Computed values

| Crystal | Space group | Theory | Remark | Result | measured |
|---|---|---|---|---|---|
| KO | P63/mmc | PET-OMAD-S (machine-learned potential) | - | C44 18.27 GPa; isotropic Poisson ratio (VRH) 0.319; polycrystalline longitudinal elastic wave velocity v_l 4.521 km/s; isotropic aggregate V_S 2.329 km/s; Debye temperature from elastic constants 298.3 K | - |
| LaNi2P2 | I4/mmm | PET-OMAD-S (machine-learned potential) | - | atomic volume 15 Å³/atom | volume 15.47 Å³/atom (diffraction) |
| L21 TiAu2In | - | DFT (PBEsol) | without LO-TO splitting | highest Γ-point phonon frequency 149 cm^-1 | - |
| chalcopyrite lithium indium telluride | I-42d | DFT-LDA | - | computed band-gap energy 1.5 eV | band gap 1.5 eV (tetragonal, direct) |